First-principles data

1T-TiSe2, 2D sheet, 3-layer-thick film by SCAN => theoretical band-gap energy 0.00 eV [experiment: TiSe2 (normal phase, 2 trilayers, P-3m1): band gap 0.05 eV (few layers, film, 2 layers, 300 K, ARPES lineshape fitting)]
monoclinic CrFeB8 in P2/m by MACE-MPA-0 (machine-learned potential) => lowest ω_opt(Γ) (< 0 if imaginary) 226.9 cm-1
orthorhombic FePdNi (010) in Imm2, d_slab = 7.0 Å by EAM (force field) => surface formation energy 1.71 J m-2
orthorhombic KLaTi2O6 in Amm2 by PBEsol => theoretical largest energy gap near the Fermi level 2.050 eV, theoretical occupied-unoccupied gap 2.050 eV
monoclinic MnPSe3 in C2/m, 2D sheet, 1L nanosheet by rev-vdW-DF2 => energy of cleavage 0.30 J m-2
rhombohedral CoAl4 (10-11) in R-3m, d_slab = 9.8 Å by PW91 => magnetic moment 0.10 Bohr magnetons per atom
cubic TiP in Fm-3m, neutral Ti vacancy defect, supercell of 32 atoms, under phosphorus-rich conditions by PBEsol (remark: doubtful) => formation energy E_f 0.36 eV
monoclinic NaLaZrTiO6 in P2/m by AM05+U (remark: doubtful: it includes the strain energy of another functional's geometry) => mixing energy relative to NaLaTi2O6 and NaLaZr2O6 in the Cmmm structure 9.007 meV/atom
8H-ZnS in P63mc by PBE => theoretical largest energy gap near the Fermi level 2.035 eV, theoretical occupied-unoccupied gap 2.035 eV [experiment: band gap 3.83 eV (8H)]
trigonal Mo2Se3Te in P3m1, neutral Se vacancy defect (site 3 of 3), supercell size: 24 atoms by PBE+D3(BJ) => mean outward NN displacement Δr around the defect -0.036 angstrom, largest host-atom relaxation distance 0.047 angstrom
monoclinic SnGeBi4Te8 in C2/m by LDA => theoretical band-gap energy 0.34 eV
TaNbS2Se2 in Cm, sheet, 1 layer by rev-vdW-DF2 => theoretical band-gap energy 0.00 eV